SevenNet-l3i5 (machine-learned potential) gives KNaTl2I4 (P2/m) (uniaxial [100] strain of +1.5%) a volume per atom of 43.0 Å3/atom. rVV10 gives SnAs2O6F2 (P-3m1) a volume per atom of 14.8 Å3/atom. LDA gives CaInAlCl5F (P1) a volume per atom of 23.4 Å3/atom. r2SCAN+SOC predicts that AuAgIn (P4/nmm) has a volume per atom of 19.2 Å3/atom. GGA-PBEsol predicts that 4H-silicon carbide (-1% biaxial strain parallel to (11-20)) has a volume per atom of 10.2 Å3/atom. In the lab, unstrained SiC (24-layer polytype, R3m) shows a volume of 10.37 Å³/atom (diffraction). LDA predicts that InBiS2 (R3m) has a volume per atom of 24.9 Å3/atom. r²SCAN predicts that LaPdGaSi (R3m) has a volume per atom of 20.7 Å3/atom. PET-OMat-S (machine-learned potential) gives L12 MnPt3 (Pm-3m) (-0.8% biaxial strain parallel to (110)) a volume per atom of 15.0 Å3/atom. In the lab, unstrained MnPt3 (Pm-3m) shows a volume of 14.83 Å³/atom (diffraction). Stillinger-Weber (force field) predicts that wurtzite cadmium selenide (P6_3mc) (at 8 GPa) has a volume per atom of 24.4 Å3/atom. Experiment gives CdSe (P63mc) at ambient pressure a volume of 28.05 Å³/atom (diffraction). GGA-PBEsol gives InGaPSb (P2_1/m) a volume per atom of 22.6 Å3/atom. optB86b-vdW gives W2IrNi (Pmm2) a volume per atom of 14.1 Å3/atom. HSE predicts that FeCo2AlC (P4/mmm) has a volume per atom of 10.7 Å3/atom.